Simulation summary

Calculations on zinc telluride with PBEsol (remark: without LO-TO splitting) yield a highest-frequency Γ mode without LO–TO splitting of 186 cm^-1. Experimentally, it has a highest zone-centre phonon of 177 cm⁻¹ (zinc blende, single crystal, 300 K, off-resonance Raman). With r2SCAN, we obtain for SnSiGe2 (P3m1) (remark: without LO-TO splitting) a highest-frequency Γ mode without LO–TO splitting of 385 cm^-1. With revPBE+D3(BJ), we obtain for Al3PAs2 (P3m1) (remark: without LO-TO splitting) a highest-frequency Γ mode without LO–TO splitting of 451 cm^-1. Calculations on YLuO3 (P21/m) with MACE-MPA-0+D3(BJ) (machine-learned potential) (remark: without LO-TO splitting) yield a highest-frequency Γ mode without LO–TO splitting of 583 cm^-1. With LDA, we obtain for SnCdSSe (R3m) (remark: without LO-TO splitting) a highest-frequency Γ mode without LO–TO splitting of 195 cm^-1. Calculations on gallium phosphide with SevenNet-l3i5 (machine-learned potential) (remark: without LO-TO splitting) yield a highest-frequency Γ mode without LO–TO splitting of 290 cm^-1. Experiment gives GaP (F-43m) a highest zone-centre phonon of 367 cm⁻¹ (zinc blende, Raman spectroscopy). Calculations on Sn2GeSiO8 (P3m1) with rigid-ion Morse (force field) (remark: without LO-TO splitting) yield a highest-frequency Γ mode without LO–TO splitting of 1067 cm^-1. Calculations on ordered Sn0.5Ge0.5O2 (Cmmm) (+1.6% uniaxial strain along [100], other dimensions held) with rigid-ion Morse (force field) (remark: without LO-TO splitting) yield a highest-frequency Γ mode without LO–TO splitting of 896 cm^-1. With LDA, we obtain for carbon (R-3m) (+2% biaxial strain in the (0001) plane, other dimensions held) (remark: without LO-TO splitting) a highest-frequency Γ mode without LO–TO splitting of 1494 cm^-1. Measurements on unstrained C (diamond, Fd-3m) find a highest zone-centre phonon of 1331 cm⁻¹ (Raman). Calculations on ordered GaP0.5Sb0.5 (P-4m2) with PET-OMAD-S (machine-learned potential) (remark: without LO-TO splitting) yield a highest-frequency Γ mode without LO–TO splitting of 320 cm^-1. Calculations on hexagonal diamond silicon (+1% uniaxial strain along [1-100], other dimensions held) with modified Tersoff (force field) (remark: without LO-TO splitting) yield a highest-frequency Γ mode without LO–TO splitting of 615 cm^-1. In experiments on unstrained Si (4-layer polytype, P63/mmc), the highest zone-centre phonon is 516 cm⁻¹ (powder, Raman at room temperature). Calculations on a sheet of GeSe (+3% biaxial strain in its plane) with PBE (remark: without LO-TO splitting) yield a highest-frequency Γ mode without LO–TO splitting of 238 cm^-1. Calculations on Y6InAlN8 (C2/m) with PBEsol (remark: without LO-TO splitting) yield a highest-frequency Γ mode without LO–TO splitting of 602 cm^-1. With PBEsol, we obtain for Cd4SeSTe2 (Pm) (remark: without LO-TO splitting) a highest-frequency Γ mode without LO–TO splitting of 260 cm^-1. With PET-MAD-S 1.6 (machine-learned potential), we obtain for Rb2NaBiF6 (P4/mmm) (remark: without LO-TO splitting) a highest-frequency Γ mode without LO–TO splitting of 450 cm^-1. Calculations on Ca2TiReO6 (Fm-3m) with MACE-MPA-0 (machine-learned potential) (remark: without LO-TO splitting) yield a highest-frequency Γ mode without LO–TO splitting of 811 cm^-1. With PET-MAD-S 1.6 (machine-learned potential), we obtain for B2NP (R3m) (+2% biaxial strain in the (0001) plane) (remark: without LO-TO splitting) a highest-frequency Γ mode without LO–TO splitting of 1004 cm^-1. With PET-OMat-S (machine-learned potential), we obtain for vanadium dioxide (Fm-3m) (remark: without LO-TO splitting) a highest-frequency Γ mode without LO–TO splitting of 542 cm^-1. In the lab, VO2 (low-temperature phase, P21/c) shows a highest zone-centre phonon of 710 cm⁻¹ (infrared-active, E perpendicular to a_m, infrared spectroscopy). With CHGNet 0.3.0 (machine-learned potential), we obtain for Mn3O4 (Fd-3m) (remark: without LO-TO splitting) a highest-frequency Γ mode without LO–TO splitting of 459 cm^-1. As measured, Mn3O4 (tetragonal spinel, I41/amd) has a highest zone-centre phonon of 660 cm⁻¹ (single crystal, 300 K, Raman scattering). Calculations on Nb2CN (P-3m1) (+2% biaxial strain in the (0001) plane) with PBEsol (remark: without LO-TO splitting) yield a highest-frequency Γ mode without LO–TO splitting of 713 cm^-1. Calculations on ordered MgS0.75Te0.25 (P3m1) with PBEsol (remark: without LO-TO splitting) yield a highest-frequency Γ mode without LO–TO splitting of 387 cm^-1. Calculations on TiF2Br2 (Cmmm) (+1.6% biaxial strain in the (010) plane) with MACE-MPA-0+D3(BJ) (machine-learned potential) (remark: without LO-TO splitting) yield a highest-frequency Γ mode without LO–TO splitting of 347 cm^-1. With PET-MAD-S 1.6 (machine-learned potential), we obtain for ZrSi3Ge4 (P3m1) (remark: without LO-TO splitting) a highest-frequency Γ mode without LO–TO splitting of 475 cm^-1. With SevenNet-l3i5 (machine-learned potential), we obtain for NaLiTaNbO6 (R3) (remark: without LO-TO splitting) a highest-frequency Γ mode without LO–TO splitting of 886 cm^-1. Calculations on SnSiO4 (F-43m) with rigid-ion Morse (force field) (remark: without LO-TO splitting) yield a highest-frequency Γ mode without LO–TO splitting of 1030 cm^-1. With SevenNet-l3i5 (machine-learned potential), we obtain for Hf2GeO6 (Immm) (remark: without LO-TO splitting) a highest-frequency Γ mode without LO–TO splitting of 660 cm^-1. With CHGNet 0.3.0+D3(BJ) (machine-learned potential), we obtain for MgAgP (Pnma) (-1.5% biaxial strain in the (001) plane) (remark: without LO-TO splitting) a highest-frequency Γ mode without LO–TO splitting of 302 cm^-1. With PET-OMAD-S+D3(BJ) (machine-learned potential), we obtain for InGaAlSb3 (Cm) (remark: without LO-TO splitting) a highest-frequency Γ mode without LO–TO splitting of 319 cm^-1. With PET-OMAD-S (machine-learned potential), we obtain for hcp aluminum (P63/mmc) (remark: without LO-TO splitting) a highest-frequency Γ mode without LO–TO splitting of 305 cm^-1. Calculations on TiMoN2 (P4/mmm) with PET-OMAD-S (machine-learned potential) (remark: without LO-TO splitting) yield a highest-frequency Γ mode without LO–TO splitting of 563 cm^-1. With MACE-MPA-0 (machine-learned potential), we obtain for Pb2HfNbO6 (P4/mmm) (remark: without LO-TO splitting) a highest-frequency Γ mode without LO–TO splitting of 647 cm^-1. Calculations on W2Cr (P-3m1) with MACE-MPA-0 (machine-learned potential) (remark: without LO-TO splitting) yield a highest-frequency Γ mode without LO–TO splitting of 178 cm^-1.